First-principles data

Crystal & Symmetry & Case & lab value & Theory & Remark & Workfunction [eV] \\
\hline
Ni3Fe & Pmmn & (100) surface, 4.0 Å film & - & r2SCAN meta-GGA & - & 4.90 \\
Au & Fm-3m & (111) surface, 14.2 Å film & work function 5.3 eV (single crystal, (111) face) & PBE+D4 & - & 5.27 \\
(10-10) trigonal Mo1 N2 V1 surface & No. 164 & 9.7 Å thin film & - & r2SCAN meta-GGA & - & 4.32 \\
Fe2Ni3 & - & (001) film, about 13 Å thick ({110} on the underlying cubic axes), with Pd for the outermost Ni & - & DFT (PBE) & - & 4.49 \\
InSn & C2/m & (010) surface, 8.5 Å film & - & DFT (PBEsol) & - & 4.04 \\
rhombohedral Re1 S1 Te1 & No. 160 & freestanding sheet, 3L & - & r²SCAN+rVV10+SOC & doubtful & 4.78 \\
(001) MoSi2-type Au2Al surface & - & 8.7 Å thin film & - & DFT-LDA & - & 5.09 \\
Mo1 O6 Re1 & - & freestanding sheet & - & RPBE & doubtful & 6.29 \\
(11-20) rhombohedral Cd1 Co1 Te2 surface & No. 160 & 6.4 Å thin film & - & DFT (PBEsol) & not the ground state & 4.95 \\
(110) orthorhombic Ge4 Sc1 Ta1 surface & No. 22 & 6.7 Å thin film & - & DFT (PBE) & - & 4.41 \\
HfZrSe2Te2 & Pm & sheet, 1 layer & - & DFT-LDA & - & 5.00 \\
tetragonal TiSb2 (titanium diantimonide) & No. 140 & (101) slab, 6.5 Å thin film & - & r2SCAN meta-GGA & - & 4.45 \\
(100) orthorhombic As1 In3 N1 P1 surface & No. 44 & 6.0 Å thin film & - & DFT (PBE) & - & 4.56 \\
(001) monoclinic Cr1 Ge1 Mo1 Si1 surface & No. 4 & 9.7 Å thin film & - & DFT (PBE) & - & 4.21 \\
Nb2AlC MAX phase & P63/mmc & (10-10) surface, 13.5 Å film & - & DFT (PBE) & - & 3.99 \\
MgAg & R-3m & (11-20) surface, 4.5 Å film & - & DFT-LDA & - & 3.77 \\
NbPdSi & Pnma & (001) surface, 7.4 Å film & - & DFT (PBEsol) & - & 4.35 \\
(10-10) hexagonal CaLi2 surface & - & 5.3 Å thin film & - & vdW-DF-cx & - & 1.90 \\
(010) FeB-type titanium monosilicide surface & No. 62 & 7.2 Å thin film & - & DFT (PBEsol) & - & 4.01 \\
(11-20) WC-type tantalum carbide surface & - & 6.1 Å thin film & TaC (Fm-3m): work function 3.8 eV & DFT (PBEsol) & - & 3.69 \\
(010) orthorhombic B2 Fe1 Ni1 surface & No. 31 & 10.2 Å thin film & - & DFT-LDA & - & 4.81 \\
Ta1 W1 & - & (100)-oriented film, with a thickness of about 8 Å & - & DFT (PBE) & - & 4.00 \\
(11-20) trigonal Mn2 P2 Sr1 surface & No. 164 & 3.8 Å thin film & - & DFT (PBEsol) & - & 3.40 \\
(111) face-centered cubic copper surface & - & 4.2 Å thin film & work function 4.95 eV (fcc, (111) face) & PBE+D3 & - & 4.74 \\
monoclinic Cr1 Te4 Ti1 & No. 12 & freestanding sheet, 2L & - & DFT-LDA & - & 5.21 \\
(110) tetragonal Co1 Ni1 surface & No. 123 & 6.9 Å thin film & - & DFT-LDA & - & 5.15 \\
orthorhombic Nb1 S4 W1 & No. 51 & freestanding sheet, 2L & - & r²SCAN+rVV10 & - & 6.12 \\
GeBiSbTe4 & R3m & sheet, 2 layers & - & rev-vdW-DF2 & doubtful & 5.37 \\
(100) orthorhombic Ge2 Pd1 Pt1 surface & No. 31 & 9.1 Å thin film & - & PW91 & - & 4.75 \\
(10-10) hexagonal Al3 Lu1 surface & No. 194 & 10.5 Å thin film & - & DFT (PBEsol) & - & 3.57 \\
lautite (CuAsS) & No. 62 & (010) slab, 7.7 Å thin film & - & DFT (PBE) & - & 5.04 \\
cubic Pd (palladium) & No. 225 & (001) slab, 3.9 Å thin film & Pd (Fm-3m): work function 5.12 eV (given as chemical potential of solid metal) & LDA+SOC & - & 5.49 \\